DFT results

At the DFT (PBEsol) level, the neutral titanium vacancy (site 2 of 2) in Pb3Ti2SnO9 (P4mm) (30-atom cell) (remark: doubtful: the moment doesn't fit the electron count, so bands are partly filled on this k-mesh) shows a total spin magnetic moment of the cell of 1.216 Bohr magnetons and a largest local spin magnetic moment μ_spin of 0.634 Bohr magnetons.
At the DFT (r2SCAN) level, the (010) surface of Hf4ZrN5 (Immm) (9.0 Å film) shows a work function φ of 2.1 eV.
According to MS2, CaCdAsI (Pmm2) has a volume per atom of 38 Å^3/atom.
According to optB88-vdW, Ti2Ta2NbVC6 (Amm2) has a density of states within about 0.4 eV of the Fermi energy of 0.400 states/eV per atom.
According to DFT (PBEsol), LaLuZr2O7 (Imma) has an incompressibility of 173 GPa.
According to DFT (r2SCAN), a neutral Sn-on-Zn antisite in CdZnSn2O6 (R3) (40-atom cell, from the pure elements) (remark: doubtful) has an E_f of 1.9 eV.
At the PBE+D3(BJ) level, BiSbBr6 (C2) shows a ⟨ε∞⟩ of 5.038 and a long-wavelength refractive index n∞ averaged over polarisation directions of 2.245.
According to DFT (r2SCAN), a (11-20)-oriented surface of KAsF6 (R-3) (11.1 Å film) has an ionization potential of 10.1 eV.
According to DFT (PBEsol), fcc Pd has a density of states within about 0.2 eV of the Fermi energy of 2.119 states/eV per atom and a ⟨vF⟩ of 2.975 10⁵ m/s.
At the DFT (PBEsol) level, a (100)-oriented surface of ordered PtGe0.5Si0.5 (Pmn21) (5.5 Å film) shows a work function φ of 4.9 eV.
According to TPSS, the neutral gallium vacancy in a sheet of ordered In0.5Ga0.5Se (32-atom cell, from the pure elements) (remark: doubtful: it includes the strain energy of another functional's geometry) has an E_f of 2.2 eV.
At the DFT (PBEsol) level, the (10-11) surface of Pt3Pd2 (R-3m) (9.5 Å film) shows a work function φ of 5.4 eV.
At the DFT (PBEsol) level, the (10-10) surface of ScInN2 (R-3m) (4.7 Å film) shows a surface energy of 2.5 J/m2.
According to revPBE, the neutral magnesium vacancy in MgCdHgSe3 (P3m1) (24-atom cell, from the pure elements) (remark: doubtful: it includes the strain energy of another functional's geometry) has an E_f of 4.2 eV.
At the optB88-vdW level, a (100)-oriented surface of Ta2NbC3 (C2/m) (20.0 Å film) shows a density of states within about 0.2 eV of the Fermi energy of 0.278 states/eV per atom.
At the DFT-LDA level, a neutral Al vacancy (site 6 of 8) in Ti3MoAl8 (Imm2) (24-atom cell) shows a density of states within about 0.4 eV of the Fermi energy of 0.581 states/eV per atom.
According to DFT (r2SCAN), a (11-20)-oriented surface of ordered Hf0.5Zr0.5C (P-6m2) (5.0 Å film) has a surface energy of 3.5 J/m2.
According to DFT (PBEsol), palladium incorporated on the nickel sublattice (site 3 of 3) in PtNi3Si4 (Pm) (16.7% Pd) has a density of states within about 0.4 eV of the Fermi energy of 0.311 states/eV per atom.
At the r2SCAN+D3(BJ) level, ordered Ta0.5Nb0.5WSe3S (Pm) shows a formation energy of -0.9 eV/atom.
According to DFT (r2SCAN), a (110)-oriented surface of TiMo6 (C2/m) (8.6 Å film) has a surface energy of 3.2 J/m2.
Experimentally, SiC (51-layer polytype, R3m) has a volume of 10.34 Å³/atom (diffraction). At the DFT (PBE) level, 4H-SiC shows a volume per atom of 11 Å^3/atom.
According to DFT (PBEsol), the neutral oxygen vacancy (next to 1 Ge and 2 Sn) in ordered Sn0.5Ge0.5O2 (P2/c) (24-atom cell, from the pure elements) has an E_f of 4.1 eV.
At the PW91 level, the (111) surface of Au3Cd (Pm-3m) (7.3 Å film) (remark: doubtful: it includes the strain energy of another functional's geometry) shows a surface energy of 0.6 J/m2.
At the DFT (PBEsol) level, GeSi2N4 (I-42d) shows a volume per atom of 10 Å^3/atom.
At the DFT (PBEsol) level, neutral antisite cadmium on the phosphorus sublattice in Cd2PCl (R3m) (28-atom cell) shows an average displacement of first-nearest-neighbor atoms away from the defect site of -0.105 Å and a maximum host-atom displacement of 0.919 Å.
According to r2SCAN+D3(BJ), nitrogen incorporated on the oxygen sublattice in ZrO2 (P-3m1) (5.56% N) has an a-axis length of 3.273 Å, a unit-cell parameter c of 4.556 Å, a mean dopant–neighbour distance over the 3 closest atoms of 2.186 Å and a relative change in mean atomic volume of 0.156 %.
At the PBE+D3 level, the (101) surface of defect stannite ZnIn2Se4 (I-42m) (15.3 Å film) shows an EA of 4.8 eV.
At the r2SCAN+rVV10 level, the (11-20) surface of Co3Si2 (P-6m2) (7.5 Å film) shows a density of states within about 0.2 eV of the Fermi energy of 0.657 states/eV per atom, an electron spin polarization in an energy window around EF of -29.74 % and a largest local spin magnetic moment μ_spin of 1.237 Bohr magnetons.
According to HSE06@PBE, the (11-20) surface of HfSiC2 (R3m) (9.8 Å film) has a computed minimum vertical band gap of 1.739 eV.
At the DFT-LDA level, an atomically thin sheet of ordered In0.5Ga0.5S0.75Te0.25 (Cm) (1 layer) shows an EA of 4.6 eV.
According to DFT (PBEsol), the neutral niobium vacancy (site 2 of 2) in LaYNb2O8 (C2) (24-atom cell) has an average displacement of first-nearest-neighbor atoms away from the defect site of -0.512 Å and a maximum host-atom displacement of 1.855 Å.
At the DFT (PBEsol) level, a (111) film of LiAl3 (about 12 Å thick, with Mg for the outermost Al) (remark: doubtful) shows a density of states within about 0.2 eV of the Fermi energy of 0.349 states/eV per atom.